{"formula": "B4P2AsSb", "sg": "P3m1, #156", "xc": "r2SCANh", "computed band gap E_g [eV]": 0.76}
{"formula": "ZrTe", "sg": "P-6m2, #187", "case": "+1.6% (10-10) biaxial strain", "xc": "rSCAN", "computed band gap E_g [eV]": 0.00}
{"formula": "Mg4PdSn", "sg": "I422", "case": "on the lattice of Mg4PdAl", "xc": "HSE12s+SOC", "computed band gap E_g [eV]": 0.00}
{"formula": "TiAg2Zn", "sg": "I4/mmm", "xc": "rev-vdW-DF2", "computed band gap E_g [eV]": 0.00}
{"formula": "Li6PO5Br", "sg": "F-43m", "xc": "DSH", "computed band gap E_g [eV]": 8.98}
{"formula": "PbBr2", "sg": "Pnma, #62", "case": "at the lattice parameters of PbCl2", "xc": "hybrid DFT (HSE06)", "computed band gap E_g [eV]": 3.83}
{"formula": "delafossite InCuO2", "sg": "R-3m, #166", "case": "+1% [0001] uniaxial strain, lateral dimensions fixed", "xc": "DFT-PBEsol", "computed band gap E_g [eV]": 0.32}
{"formula": "ordered Ta1.5Nb1.5Ru", "sg": "I4mm, #107", "xc": "DFT (r2SCAN)", "computed band gap E_g [eV]": 0.00}
{"formula": "fergusonite NbLaO4", "xc": "MS-B86bl", "computed band gap E_g [eV]": 4.13, "lab value": "band gap 4.35 eV (monoclinic fergusonite, powder, UV-vis diffuse reflectance)"}
{"formula": "ScRhPtSn", "sg": "I-4m2", "xc": "DFT-PBEsol", "computed band gap E_g [eV]": 0.00}
{"formula": "YFrS2", "sg": "P63/mmc, #194", "xc": "SCAN+rVV10", "computed band gap E_g [eV]": 2.47}
{"formula": "LiAlO2", "sg": "R-3m", "xc": "PBEsol+D3(BJ)", "computed band gap E_g [eV]": 3.93}
{"formula": "tungstenite (WS2)", "sg": "P63/mmc, #194", "case": "sheared by +1.12% between the [11-20] and [0001] axes", "xc": "HSE06+D3", "computed band gap E_g [eV]": 1.67, "lab value": "unstrained WS2 (P63/mmc): band gap 1.4 eV (indirect, bulk)"}
{"formula": "Ti2Pt2Au2InAl", "sg": "P-4m2", "case": "on the lattice of Ti2Pt2Cu2InAl", "xc": "hybrid DFT (HSE06)", "computed band gap E_g [eV]": 0.00}
{"formula": "1T-TiSe2", "sg": "P-3m1, #164", "case": "-2.4% axial strain in the [1-100] direction", "xc": "DFT (LDA)", "computed band gap E_g [eV]": 0.00, "lab value": "unstrained TiSe2 (P-3m1): band gap 0.07 eV"}
{"formula": "NbOCl2Br", "sg": "C2/m, #12", "case": "8 GPa", "xc": "DD-r2SCANH", "computed band gap E_g [eV]": 3.28}
{"formula": "Co2CdP2", "sg": "I4/mmm, #139", "case": "+0.75% (100) biaxial strain", "xc": "DFT-PBEsol", "computed band gap E_g [eV]": 0.00}
{"formula": "MnF3", "sg": "Pm-3m, #221", "xc": "DFT (LDA)", "computed band gap E_g [eV]": 0.00}
{"formula": "CdCu2SiSTe2Se", "sg": "Cm, #8", "xc": "DD-RSH-CAM", "computed band gap E_g [eV]": 1.39}
{"formula": "TiMgCs2Te4", "sg": "I-42m, #121", "xc": "evGW@r2SCAN", "computed band gap E_g [eV]": 3.64}
{"formula": "Al6GaP7", "sg": "R3m, #160", "xc": "hybrid DFT (HSE06)", "computed band gap E_g [eV]": 2.23}
{"formula": "ordered SrS0.2Se0.8", "sg": "I4/mmm, #139", "xc": "r2SCAN+D4", "computed band gap E_g [eV]": 2.68}
{"formula": "CaBaPBr", "sg": "R-3m, #166", "xc": "DFT (LDA)", "computed band gap E_g [eV]": 2.10}
{"formula": "rock salt TiN", "xc": "hybrid DFT (HSE06)", "computed band gap E_g [eV]": 0.00, "lab value": "band gap 0 eV (rock-salt (B1), a metal, no gap)"}